Crystal, Symmetry, System, expt., Method, Calculated band gap [eV]
Lu3AcO4Se2, "Cm, monoclinic", -, -, HSE12s, 2.88
ZrLuPSe, "R3m, rhombohedral", at the lattice parameters of ScZrPSe, -, HSE, 0.00
vanadium zinc selenide (VZnSe2), "P-4m2, tetragonal", at the lattice parameters of VMnSe2, -, HSE06+D3(BJ), 0.00
Mg2SeTe, "P3m1, trigonal", at 1.5 GPa, -, HSE, 2.72
Mg2Zn5O7, R3m, -, -, HISS, 3.70
YSeI, "Pmmn, orthorhombic", "under biaxial strain of -3% in the (001) plane, other dimensions fixed", -, sX-LDA, 2.34
pyrite-type SiN2, -, (001) in-plane biaxial strain of +1.2%, -, GGA-PBEsol, 4.95
intermetallic SrCaAuAl, "Amm2, orthorhombic", -, -, HSE12, 0.00
zincblende CdSe, "F-43m, cubic", "uniaxially strained by +3% along [111], zero transverse strain", "unstrained CdSe (zincblende, F-43m): band gap 1.7 eV (300 K)", HSE, 1.38
cesium yttrium cadmium chloride (CsYCdCl6), "P312, trigonal", at the lattice parameters of CsYCdBr6, -, PBE0-1/3, 6.70
KHBr2, R-3m, "-3.6% uniaxial strain along [1-100], other dimensions held", -, r²SCAN, 5.28
intermetallic Zr2AlIn, "I4/mmm, tetragonal", -, -, LDA, 0.00
intermetallic CaLaPdZn2, "Imm2, orthorhombic", "under biaxial strain of +2.4% in the (100) plane, other dimensions fixed", -, HSE, 0.00
InAl6Sb3As4, C2/m, at 2 GPa, -, HSEsol, 0.00
SO3, Pnna, -, -, optB88-vdW, 2.54
In3P2As, "C222, orthorhombic", -, -, TASK, 1.31
Ca4SSe3, "Cmmm, orthorhombic", -, -, HSE, 3.07
Mo, "Im-3m, cubic", (111) in-plane biaxial strain of +0.8%, "unstrained Mo (Im-3m): band gap 0 eV (a metal, no gap)", HSE, 0.00
indium gallium aluminum nitride (InGaAl2N4), "Amm2, orthorhombic", -, -, HSE, 2.90
vanadium sulfide (V2S5), "P2_1/m, monoclinic", -, -, HSE06+D3(BJ), 0.36
scandium indium nitride (ScIn2N3), "Imm2, orthorhombic", -, -, HSE, 2.11
hafnium molybdenum germanide (HfMoGe), "Pnma, orthorhombic", (010) in-plane biaxial strain of -0.5%, -, HISS, 0.00
intermetallic Nb2MoPt, "Fm-3m, cubic", -, -, PBEsol+DMFT, 0.00
strontium cadmium sulfide (SrCd3S4), "P4/mmm, tetragonal", at the lattice parameters of SrCa3S4, -, LDA, 0.00
indium gallium aluminum antimonide (InGa4AlSb6), "P3m1, trigonal", -, -, rev-vdW-DF2, 0.00
intermetallic ReInAl2, "I4/mmm, tetragonal", at the lattice parameters of MnInAl2, -, HSE, 0.00
In5PSb4, I-4, -, -, B3PW91, 0.62
intermetallic VNb2, "I4/mmm, tetragonal", -, -, HSE, 0.00
tungsten titanium carbide (W4TiC5), "Amm2, orthorhombic", -, -, r²SCAN, 0.00
titanium tungsten oxide (Ti6WO12), "R-3, rhombohedral", -, -, HSEsol, 0.00
emplectite (BiCuS2), -, -, band gap 1.65 eV (approximate value), TASK, 0.97
magnesium vanadium oxide (Mg2V2O7), "C2/m, monoclinic", "under biaxial strain of -1.5% in the (100) plane, other dimensions fixed", -, revM11, 9.72